{"formula": "AgAlS2", "sg": "P3m1, trigonal", "case": "uniaxial [1-100] strain of +1%", "xc": "AM05", "calculated lowest direct band-gap energy E_dir [eV]": 1.947, "expt.": "unstrained AgAlS2 (I-42d): band gap 3.13 eV (single crystal, room-temperature gap)"}
{"formula": "zinc-blende SnC", "sg": "F-43m", "xc": "MS2", "reciprocal of the direction-averaged inverse hole effective mass [m_e]": 0.165}
{"formula": "Hg2BiBr", "sg": "R-3m, rhombohedral", "xc": "DFT-r2SCAN", "calculated energy gap [eV]": 0.00}
{"formula": "Li2NbBiO6", "sg": "R3, rhombohedral", "case": "uniaxial [1-100] strain of -0.8%", "xc": "SevenNet-0 (machine-learned potential)", "ΔE vs. the undeformed cell [meV atom⁻¹]": 0.228, "uniaxial tensile stress (negative in compression) [GPa]": -0.727}